{"compound": "KNiO3", "space_group": "P6_3/mmc", "method": "DFT-r2SCAN", "maximum local moment m_max [Bohr magnetons]": 0.24, "Js [T]": 0.17, "absolute value of the spin polarization at EF [%]": 100, "E(lowest non-FM order) − E(FM) [meV per magnetic atom]": 7}
{"compound": "Na6AgCl8", "space_group": "I4/mmm", "method": "DFT-r2SCAN", "maximum local moment m_max [Bohr magnetons]": 0.40, "Js [T]": 0.00, "E(lowest non-FM order) − E(FM) [meV per magnetic atom]": -1.4}
{"compound": "Rh2CoSn", "space_group": "I4/mmm", "expt.": "saturation moment per atom = 0.61 μB", "method": "DFT-r2SCAN", "maximum local moment m_max [Bohr magnetons]": 2.13, "Js [T]": 0.55, "absolute value of the spin polarization at EF [%]": 21, "E(lowest non-FM order) − E(FM) [meV per magnetic atom]": 56}
{"compound": "AgSnF8", "space_group": "P2/c", "method": "DFT-r2SCAN", "maximum local moment m_max [Bohr magnetons]": 0.39, "Js [T]": 0.00, "E(lowest non-FM order) − E(FM) [meV per magnetic atom]": -2.9}
{"compound": "LiCoCrO4", "space_group": "P4_1", "method": "DFT-r2SCAN", "maximum local moment m_max [Bohr magnetons]": 1.87, "Js [T]": 0.36, "absolute value of the spin polarization at EF [%]": 100, "E(lowest non-FM order) − E(FM) [meV per magnetic atom]": 9.1}
{"compound": "MnFe2Se4", "space_group": "P222", "method": "DFT-r2SCAN", "maximum local moment m_max [Bohr magnetons]": 4.12, "Js [T]": 0.00}
{"compound": "Mg2VMoO6", "space_group": "R3", "method": "DFT-r2SCAN", "maximum local moment m_max [Bohr magnetons]": 1.20, "Js [T]": 0.00, "E(lowest non-FM order) − E(FM) [meV per magnetic atom]": -5.2}
{"compound": "Ca(O2)2", "space_group": "I4/mcm", "method": "DFT-r2SCAN", "maximum local moment m_max [Bohr magnetons]": 0.27, "Js [T]": 0.00, "E(lowest non-FM order) − E(FM) [meV per magnetic atom]": -11.9}